Simulation summary

## ZrTiO4 (Pmc21), Cl substituting for O (next to 2 Zr), 1 in 16
DFT (PBE) results
lattice constant a: 3.947 Å
lattice constant b: 9.308 Å
lattice constant c: 6.166 Å
mean distance from the doped site to its 2 nearest neighbours: 2.576 Å
change in volume per atom: -0.680 %

## cubic PtCu3 (1 1 1) surface (Pm-3m), d_slab = 8.6 Å
DFT (r2SCAN) results
work function: 4.97 eV

## tetragonal SnS2 (I-42d)
HSEsol results
calculated band gap: 2.61 eV
observed: SnS2 (2H polytype, hexagonal layered, P-3m1): band gap 2.48 eV (single crystal, 0 K, FTIR optical absorption)

## Ti5C2N3 (C2/m), (100) surface, 13.1 Å film
PET-MAD-S 1.6 (machine-learned potential) results
surface energy: 4.36 J/m2